First-principles data

* RbNbWO<sub>6</sub> (Imma, No. 74): GGA-PBEsol volume 15.5 Å³ per atom
* Cu<sub>2</sub>NiAl (F-43m, No. 216): r²SCAN volume 11.7 Å³ per atom
* KHF2 (I4/mcm), -2.4% biaxial strain in the (110) plane: DFT-LDA lattice constant a 5.447 Å, lattice constant c 6.350 Å, density 2.756 g/cm³, mean distance to the nearest neighbour 1.506 Å, shortest distance from K to its first shell of neighbours 2.598 Å, longest distance from K to its first shell of neighbours 2.635 Å [observed: unstrained KHF2 (F5_2 type, I4/mcm): a = 5.68, c = 6.82 Å; unstrained KHF2 (tetragonal, I4/mcm): density = 2.37 g/cm³ (298 K)]
* AuFeO<sub>3</sub> (Cm, No. 8): PBE+U energy of formation -0.89 eV per atom
* TaNb3N4 (R-3m): r2SCAN+SOC density of states within about 0.2 eV of the Fermi level 0.438 states/eV per atom
* TaTeSe, ultrathin sheet, lattice parameters set to MoTeSe values: DFT-LDA work function 5.13 eV
* Nb<sub>3</sub>AlC<sub>2</sub> (P6<sub>3</sub>/mmc, No. 194): optB88-vdW density of states within about 0.4 eV of the Fermi level 0.295 states/eV per atom
* SiGe (R-3m, No. 166), -1% (0001) biaxial strain: GGA-PBE volume 21.7 Å³ per atom
* HgGaSe2, sheet: LDA (VWN) density of states within about 0.2 eV of the Fermi level 0.538 states/eV per atom
* GaAl<sub>6</sub>BAs<sub>8</sub> (P-42m, No. 111): PET-OMAD-S (machine-learned potential) volume 21.6 Å³ per atom
* Ca<sub>2</sub>SO (P4/mmm, No. 123): r2SCAN+rVV10 volume 18.8 Å³ per atom
* TiNbCu6 (Pmm2): GGA-PBEsol density of states within about 0.2 eV of the Fermi level 0.509 states/eV per atom
* CsKCl<sub>2</sub> (Cmcm, No. 63): DFT-LDA mean electron mass 0.43 electron masses
* Tl<sub>2</sub>InVF<sub>6</sub> (Fm-3m, No. 225): PET-OMat-S (machine-learned potential) volume 19.1 Å³ per atom
* Ag<sub>6</sub>Cu<sub>6</sub>Sn<sub>3</sub>Sb (Pmm2, No. 25), -4.5% (001) biaxial strain: MACE-MPA-0 (machine-learned potential) energy relative to the unstrained cell 17.09 meV/atom, mean in-plane stress, positive in tension -3.372 GPa
* B2 YRh (Pm-3m, No. 221), P = 8 GPa: GGA-PBE lattice constant a 3.361 Å, density 8.386 g/cm³, mean distance to the nearest neighbour 2.911 Å, shortest distance from Y to its first shell of neighbours 2.911 Å, longest distance from Y to its first shell of neighbours 2.911 Å, change in volume -6.205 % [observed: YRh (Pm-3m) at ambient pressure: a = 3.407 Å (experimental lattice constant quoted from Seipler et al.)]
* YYbAl<sub>2</sub>O<sub>6</sub> (P-3m1, No. 164), +3.6% [1-100]/[0001] shear strain: GGA-PBEsol mean distance to the nearest neighbour 1.923 Å, shortest distance from Y to its first shell of neighbours 2.221 Å, longest distance from Y to its first shell of neighbours 2.254 Å
* Pb2ZrTiO6 (Pmm2): HSE calculated band gap 3.66 eV
* wurtzite magnesium sulfide (P6<sub>3</sub>mc, No. 186), initial structure: wurtzite: GGA-PBEsol volume 22.5 Å³ per atom [observed: MgS (Fm-3m): volume = 17.61 Å³/atom (diffraction)]
* LiBiSCl2 (Cmcm): PBE+D3(BJ) (remark: without LO-TO splitting) top optical phonon 473 cm⁻¹
* Pt<sub>3</sub>TeSe<sub>5</sub> (P31m, No. 157): PET-MAD-S 1.6 (machine-learned potential) (remark: doubtful: it relaxed to a cell whose proportions differ from the given one's by over 8%) energy of formation -0.46 eV per atom
* HfTaMoSi6 (P2): GGA-PBEsol lattice constant a 4.751 Å, lattice constant b 6.567 Å, lattice constant c 4.774 Å, density 7.993 g/cm³, mean distance to the nearest neighbour 2.554 Å, β of the conventional cell 119.5 °
* Sn2Ge2SSe3 (Pm), +1.5% shear strain between [001] and [100]: B3LYP calculated smallest direct gap 2.032 eV
* cobalt trifluoride (CoF<sub>3</sub>) (Pm-3m, No. 221): GGA-PBE energy relative to the R-3c structure 9.57 meV/atom
* B2PN, sheet: MACE-MPA-0 (machine-learned potential) (remark: doubtful: it relaxed to a cell whose proportions differ from the given one's by over 8%; without LO-TO splitting) top optical phonon 952 cm⁻¹
* Ni<sub>3</sub>SO<sub>6</sub> (R3, No. 146): GGA-PBEsol hole mass (harmonic mean over directions) 2.347 m_e, largest spin moment on one atom 1.394 μB
* beta-Si3N4 (P63/m), started as P63/m: PET-MAD-S 1.6 (machine-learned potential) volume 10.4 Å³ per atom [observed: volume = 10.39 Å³/atom (200 K, diffraction)]
* epsilon-ditungsten carbide, -0.75% (0001) biaxial strain: GGA-PBEsol calculated band gap 0.00 eV [observed: unstrained W2C (orthorhombic, Pbcn): band gap = 0 eV (metallic, no gap)]
* CsCl-type LiAg, -1% uniaxial deformation along [110]: r2SCAN+D4 volume 15.3 Å³ per atom [observed: unstrained LiAg (Pm-3m): volume = 15.90 Å³/atom (diffraction)]
* TiNiCu<sub>2</sub>Al<sub>8</sub> (P422, No. 89), +2.4% (110) biaxial strain: SevenNet-l3i5 (machine-learned potential) energy relative to the unstrained cell 5.196 meV/atom, mean in-plane stress, positive in tension 2.160 GPa
* Cr<sub>2</sub>AlTaSe<sub>6</sub> (R3, No. 146): DFT-LDA (remark: doubtful: it includes the strain energy of another functional's geometry) energy of formation -0.54 eV per atom
* Ga<sub>2</sub>HgSn (Cm, No. 8), lattice parameters set to HgPb<sub>2</sub>Sn values: GGA-PBEsol (remark: doubtful) mean Fermi velocity 6.363 10⁵ m/s